Calculated properties

At the r²SCAN+rVV10 level, vacancy-ordered double perovskite Cs2SnCl6 [Fm-3m] shows a mean atomic volume of 30.2 Å^3/atom. Experimentally, it has a volume of 30.97 Å³/atom (diffraction).